{"compound": "Sc₃SnZn₂", "space_group": "#123", "method": "HSEsol", "calculated energy band gap [eV]": 0.00}
{"compound": "AsBa₄Sb", "space_group": "#123", "system": "at the lattice parameters of Sr₄SbAs", "method": "hybrid DFT (HSE06)", "calculated energy band gap [eV]": 0.00}
{"compound": "Mg₂SeTe", "space_group": "#166", "system": "at a pressure of 2 GPa", "method": "B3PW91", "calculated energy band gap [eV]": 1.65}
{"compound": "Cs2MgBrClI2", "space_group": "Immm", "method": "RS-DDH", "calculated energy band gap [eV]": 5.59}
{"compound": "MnP-type NiSi", "space_group": "#62", "system": "under uniaxial strain of +2% in the [100] direction", "method": "r²SCAN+rVV10", "calculated energy band gap [eV]": 0.00, "experiment": "unstrained NiSi (Pnma): band gap = 0 eV (metallic, no gap)"}
{"compound": "OSe₂VY", "space_group": "#12", "method": "hybrid DFT (HSE06)", "remark": "doubtful", "calculated energy band gap [eV]": 0.52}
{"compound": "Al₂GaInP₄", "space_group": "#38", "method": "hybrid DFT (HSE06)", "calculated energy band gap [eV]": 2.17}
{"compound": "InO₃Y", "space_group": "#62", "system": "+0.8% (010) biaxial strain", "method": "DFT (r2SCAN)", "calculated energy band gap [eV]": 3.39, "experiment": "unstrained InO3Y (P63cm): band gap = 3.8 eV (powder, diffuse reflectance edge)"}
{"compound": "CuPt₃", "space_group": "#123", "system": "at the lattice parameters of Au₃Cu", "method": "TPSS", "calculated energy band gap [eV]": 0.00}
{"compound": "InSScSe₃Zn", "space_group": "#1", "method": "DD-r²SCANH", "calculated energy band gap [eV]": 3.41}
{"compound": "CoFI", "space_group": "#11", "method": "r²SCAN+rVV10", "calculated energy band gap [eV]": 0.74}
{"compound": "CSi₇", "space_group": "#25", "system": "under uniaxial strain of -2.4% in the [010] direction", "method": "WC", "calculated energy band gap [eV]": 0.00}
{"compound": "AlAs₇Ga₆", "space_group": "#160", "method": "DFT (r2SCAN)", "calculated energy band gap [eV]": 1.07}
{"compound": "AsCdInTe", "space_group": "#160", "method": "r²SCANh", "calculated energy band gap [eV]": 0.46}
{"compound": "Au₂P₂Zr", "space_group": "#164", "method": "hybrid DFT (HSE06)", "calculated energy band gap [eV]": 0.00}
{"compound": "Ge₆Ti₂V", "space_group": "#21", "method": "hybrid DFT (HSE06)", "calculated energy band gap [eV]": 0.00}
{"compound": "Fr2K2Br3Cl", "space_group": "Pm", "method": "DFT-PBEsol", "calculated energy band gap [eV]": 4.03}
{"compound": "In₂MgSe₄", "space_group": "#111", "method": "hybrid DFT (HSE06)", "calculated energy band gap [eV]": 2.03}
{"compound": "Ag₃Cu", "space_group": "#194", "system": "at the lattice parameters of Pt₃Cu", "method": "HSEsol+SOC", "calculated energy band gap [eV]": 0.00}
{"compound": "CaF₂", "space_group": "#225", "system": "under uniaxial strain of -0.75% in the [110] direction", "method": "GLLB-SC", "calculated energy band gap [eV]": 13.01, "experiment": "unstrained CaF2 (Fm-3m): band gap = 11.8 eV (indirect)"}
{"compound": "P₃Se₂TeY₆", "space_group": "#12", "method": "hybrid DFT (HSE06)", "calculated energy band gap [eV]": 0.00}
{"compound": "AlInN2", "space_group": "P-4m2", "method": "revM06", "calculated energy band gap [eV]": 4.07, "experiment": "Al0.5In0.5N (alloy, wurtzite, P63mc): optical gap = 2.56 eV (film, sputtered on sapphire, degenerate n-type 10^20-10^21 cm-3, Burstein-Moss shifted)"}
{"compound": "Cd₄PdSr", "space_group": "#187", "method": "optB86b-vdW", "calculated energy band gap [eV]": 0.00}
{"compound": "CaLaNi₂Si₄", "space_group": "#38", "method": "PBEsol+DMFT", "calculated energy band gap [eV]": 0.00}